Formula; Symmetry; Theory; K0 [GPa]; measured
zircon (ZrSiO4); -; revPBE+D3; 214; bulk modulus = 227.9 GPa (zircon, single crystal, 298 K, adiabatic, nonmetamict)
wolframite InTaO4; P2/c; LAK; 187; bulk modulus = 179 GPa (powder, X-ray diffraction under pressure)
half-Heusler TiNiSn; -; revPBE; 118; bulk modulus = 124.9 GPa
cubic GaAs; -; RPBE; 55; bulk modulus = 75 GPa (cubic)